Task: estimate the SevenNet-0 (machine-learned potential) result for Ag3SO4F in P-43m.
Answer: arithmetic mean of the Voigt and Reuss shear moduli 2.25 GPa, E_VRH 6.67 GPa, stiffness matrix element C11 53.72 GPa, stiffness matrix element C12 52.83 GPa, stiffness matrix element C44 5.57 GPa and Poisson's ratio (Hill) 0.479

Q: What does r²SCAN+D3(BJ) give for C6H3I2NSe3 in P-1?
A: The lattice parameter a is 7.290 Å, the unit-cell edge length b is 8.120 Å, the c is 9.957 Å, the density ρ is 3.529 g/cm³, the mean NN distance is 1.484 Å and the smallest first-neighbour distance of iodine is 2.106 Å.

Q: What does r²SCAN+rVV10 give for MgAlInPbO₆ in R3?
A: The electron effective mass is 0.27 m_0.

Task: estimate the SevenNet-0 (machine-learned potential) result for TiWCo₉Cu in R3m.
Answer: formation energy per atom -0.03 eV per atom

Q: What does DFT-PBEsol give for Sc2FeRu3C2P2 in Cm (+0.8% biaxial strain in the (100) plane)?
A: The DOS within ~0.2 eV of EF is 0.394 states/eV per atom, the total energy per atom referenced to zero strain is 1.262 meV atom⁻¹ and the mean in-plane stress σ∥ (positive = tensile) is 2.102 GPa.

Task: estimate the PBEsol+DMFT result for V2Co4PtGeSi4 in I4mm (at 7.5 GPa).
Answer: largest paramagnetic-state d-shell local moment at long times 0.364 μ_B, max. instantaneous d moment 1.860 μ_B and quasiparticle mass enhancement 1/Z 1.395

Task: estimate the DFT-r2SCAN result for LaNiO₃ in P4/mbm.
Answer: DOS within ~0.2 eV of EF 0.117 states/eV per atom, spin polarization near EF 99.40 % and highest spin moment of any atom 1.012 μ_B

Q: What does DFT-r2SCAN give for In₂S₃ in R-3c (+0.75% uniaxial strain along [0001])?
A: The theoretical band gap is 0.97 eV.
As measured, unstrained In2S3 (β, I41/amd) has a band gap of 2.0 eV (direct).

Task: estimate the DFT-r2SCAN result for CdHgMgTe₃ in I4mm (at 1 GPa).
Answer: DOS within ~0.2 eV of EF 0.338 states/eV per atom

Task: estimate the rev-vdW-DF2 result for Zn₂In₂S₅ in R3m (-1.5% biaxial strain in the (11-20) plane).
Answer: V/N 21.9 A^3/atom
As measured, unstrained Zn2In2S5 (R3m) has a volume of 22.00 Å³/atom (diffraction).

Q: What does DFT-r2SCAN give for TaNi₄Al₅ in P4/mmm (+1.5% biaxial strain in the (001) plane)?
A: The DOS within ~0.2 eV of EF is 0.391 states/eV per atom and the mean in-plane stress σ∥ (positive = tensile) is 3.531 GPa.

Q: What does DFT-HSE06 give for Cs2Rb2TeSe in Aem2?
A: The theoretical band gap is 2.64 eV.